Calculated properties

When tetragonal perovskite BaTiO$_{3}$ (-2.4% [110] uniaxial strain) is calculated with GGA-PBEsol (remark: without LO-TO splitting), the ω$_{max}$(Γ) is 533 cm-1. As measured, unstrained BaTiO3 (P4mm) has a highest zone-centre phonon of 519 cm⁻¹ (polycrystal, Raman). When tetragonal InTe [I4/mcm] (+2.4% uniaxial strain along [001], other dimensions held) is calculated with SCAN, the median of the energy distribution of optical transitions is 3.180 eV.